Calculations on Mg10Mn3O16 [C2/m] with r2SCAN+U yield a V/N of 10.0 Å3/atom.
Calculations on ordered Ga0.25Al0.75N [P63mc, #186] with r2SCAN yield a density of 4.03 g cm⁻³, an E_compound − E_competing phases of 3 meV atom⁻¹ and an E_coh per atom of 5.48 eV atom⁻¹.
With the study of a defect in DD-RSH-CAM (with r2SCAN+rVV10's lattice and size correction), we obtain for a missing fluorine atom in YSF (yttrium fluorosulfide) [P213, #198] a DD-RSH-CAM donor ionisation energy E_CBM − ED of the anion vacancy of 2.17 eV, a defect acceptor level above the VBM (DD-RSH-CAM) of 4.67 eV and a deepest defect level from the nearest band edge (DD-RSH-CAM) of 2.17 eV.
With r2SCAN+rVV10, we obtain for MgPd2Te6 [R-3] a V/N of 25.9 Å3/atom.
With r2SCAN, we obtain for Zr2PbC [P63/mmc] a magnetic moment per atom of 0.00 μ_B/atom.
Calculations on SrB2O2S2 [Pbcn] with r2SCAN yield a density of 2.67 g cm⁻³, an E_compound − E_competing phases of 50 meV atom⁻¹ and an E_coh per atom of 5.69 eV atom⁻¹.
With r2SCAN, we obtain for the (11-20) face of La3ZnAlO7 [P63, #173] a r²SCAN adsorption energy E_ads of molecularly adsorbed CH4 of -0.26 eV.
With r2SCAN, we obtain for NaAcS2 [R-3m] a V/N of 27.5 Å3/atom.
Calculations on the (116) face of TaS (tantalum monosulfide) [I41md, #109] with r2SCAN+rVV10 yield a surface energy σ of 1.22 J m⁻².
With r2SCAN+D4, we obtain for SbSeBr (antimony selenobromide) [P-3m1, #164] a ΔEf of -0.45 eV atom⁻¹.
With PBEsol, we obtain for La3Mg3Ni2Al [P-62m, #189] a V/N of 22.6 Å3/atom.
Calculations on Bi4Ti3O12 (bismuth titanate) [I-43d, #220] with r2SCAN, with faces that a learned potential relaxed and DFT didn't yield a 5 nm particle formation energy from slabs optimized with a machine learning potential rather than DFT of -2.155 eV atom⁻¹.
Calculations on TlAuS2 [P4bm, #100] with HSE06 yield a ΔEf of -0.18 eV atom⁻¹.
Calculations on LiAlW2N4 [Pnnm, #58] with r2SCAN yield a magnetic moment per atom of 0.00 μ_B/atom.
Calculations on Cu3In3Al2As2Se6 [I-43m, #217] with r2SCAN+rVV10, with faces that a learned potential relaxed and DFT didn't yield a 5 nm particle formation energy from slabs optimized with a machine learning potential rather than DFT of -0.448 eV atom⁻¹.
Calculations on Ni2Sb [P4/nmm, #129] with r2SCAN yield a G of 46.7 GPa and a Young's modulus of 127 GPa.
With HSE06, we obtain for Cu2MgSiS4 [Pmn21] a V/N of 19.0 Å3/atom. In experiments on it, the volume is 18.83 Å³/atom (293 K, diffraction).
With HSE06, we obtain for TlGd4Al3Ta2O16 [Cc] a calculated band gap of 4.10 eV.
With r2SCAN, we obtain for the (100) surface of TlHfO(AsO4) [P41] (remark: may be polar) a surface energy σ of 0.95 J m⁻².
Calculations on Pb12Ti11TcO36 [P4mm, #99] with HSE06 yield a calculated band gap of 2.59 eV.
Calculations on TlCdCl3 (thallium cadmium chloride) [Pnma, #62] with HSE06 yield a calculated band gap of 3.39 eV.
Calculations on MnV2O3 [C2/m] with r2SCAN yield a density of 5.64 g cm⁻³, an E_compound − E_competing phases of 101 meV atom⁻¹ and an E_coh per atom of 5.62 eV atom⁻¹.
Calculations on Nb10ZnAl4 [P2/m, #10] with r2SCAN yield a bulk modulus K of 167 GPa.
With r2SCAN, we obtain for Sn2(AsO4)(PO4)(OH)2·2H2O [P1, #1] a ΔEf of -1.51 eV atom⁻¹.